Computed values

We ran PET-OMat-S (machine-learned potential) on GeSi2O6 (space group C222) (+2% uniaxial strain along [001]) and found that its volume per atom is 14.9 Å3/atom.
We ran PBE+U on Zn4OSe3 (space group R3m) and found that its volume per atom is 20.2 Å3/atom.
We ran SevenNet-l3i5 (machine-learned potential) on PdIr3Ge2Si2 (space group Pm) and found that its volume per atom is 15.2 Å3/atom.
We ran PBEsol on Co2AlSi2 (space group P-3m1) and found that its volume per atom is 12.0 Å3/atom.
When Pt3PdSi4 (space group Pm) (+2% uniaxial strain along [100]) is calculated with PBE, the volume per atom is 15.4 Å3/atom.
We ran PBE+D3(BJ) on HgZnSeTe (space group Pmm2) and found that its volume per atom is 25.4 Å3/atom.
When half-Heusler ZrCoAs is calculated with SevenNet-0 (machine-learned potential), the volume per atom is 16.9 Å3/atom.
We ran PBEsol on Cd2LiGe (space group F-43m) (at 4.5 GPa) and found that its volume per atom is 17.6 Å3/atom.
We ran PBE on ErMnAs3 (space group Pbcm) and found that its volume per atom is 18.6 Å3/atom.
We ran SevenNet-0 (machine-learned potential) on Ca4CI4 (space group I4/mmm) (at 4.5 GPa) and found that its volume per atom is 27.0 Å3/atom.
We ran r²SCAN on wurtzite gallium(III) nitride (space group P6_3mc) (+1% biaxial strain in the (0001) plane) and found that its volume per atom is 11.9 Å3/atom. In experiments on unstrained GaN (P63mc), the volume is 11.52 Å³/atom (diffraction).
We ran PBE+U on MgNi2Al2O7 (space group C2/c) and found that its volume per atom is 12.1 Å3/atom.
When VWGe2Si2 (space group P4/mmm) (-2% biaxial strain in the (001) plane) is calculated with optB88-vdW, the volume per atom is 14.1 Å3/atom.
We ran PET-OMat-S (machine-learned potential) on RuAl (space group R-3m) and found that its volume per atom is 14.2 Å3/atom. Experimentally, RuAl (Pm-3m) has a volume of 13.39 Å³/atom (diffraction).
We ran PET-OMat-S (machine-learned potential) on ordered Ta0.375Nb0.625P (space group P3m1) and found that its volume per atom is 16.1 Å3/atom.
We ran PET-OMat-S (machine-learned potential) on KScFe2O4 (space group P4/mmm) and found that its volume per atom is 13.6 Å3/atom.
When NaBa3N (space group P63/mmc) (-3% biaxial strain in the (10-10) plane) is calculated with PET-OMat-S (machine-learned potential), the volume per atom is 41.8 Å3/atom.
We ran MACE-MPA-0 (machine-learned potential) on YScAlN3 (space group Imm2) and found that its volume per atom is 11.7 Å3/atom.
When Sr2ZrSnO6 (space group Fm-3m) is calculated with PBE, the volume per atom is 14.4 Å3/atom.
We ran PBEsol on W3P (space group I-42m) and found that its volume per atom is 14.4 Å3/atom.
We ran PBEsol on Ti2CO2 (space group I-4m2) (+1% uniaxial strain along [100]) and found that its volume per atom is 12.6 Å3/atom.
We ran PBE on TiWRu2 (space group P4/mmm) and found that its volume per atom is 14.8 Å3/atom.
We ran PBEsol on HfTi3NbN5 (space group I4mm) and found that its volume per atom is 10.0 Å3/atom.
When Al4Se3S (space group P3m1) is calculated with PBE+D3(BJ), the volume per atom is 23.8 Å3/atom.
We ran PET-OMAD-S (machine-learned potential) on LiTlBr2 (space group P4/mmm) and found that its volume per atom is 25.6 Å3/atom.
When wurtzite indium(III) nitride (space group P6_3mc) is calculated with PET-MAD-S 1.6 (machine-learned potential), the volume per atom is 15.5 Å3/atom. In the lab, InN (P63mc) shows a volume of 15.39 Å³/atom (diffraction).
We ran MACE-MPA-0 (machine-learned potential) on ordered Cd0.25Zn0.75S (space group P3m1) (+0.8% uniaxial strain along [0001]) and found that its volume per atom is 21.7 Å3/atom.
When ordered Ge0.125Si0.875 (space group Pmm2) (at 2 GPa) is calculated with Tersoff (force field), the volume per atom is 19.9 Å3/atom.
When MgOsP2 (space group R3m) is calculated with SevenNet-l3i5 (machine-learned potential), the volume per atom is 20.7 Å3/atom.
We ran LDA on ScIn3O6 (space group R3) (-2% uniaxial strain along [11-20]) and found that its volume per atom is 12.1 Å3/atom.
We ran PBE on ordered Ge0.5Si0.5O2 (space group Cmmm) (+0.75% biaxial strain in the (001) plane) and found that its volume per atom is 9.0 Å3/atom.
We ran PBEsol on Ca3ZrCAs2 (space group P-6m2) and found that its volume per atom is 23.7 Å3/atom.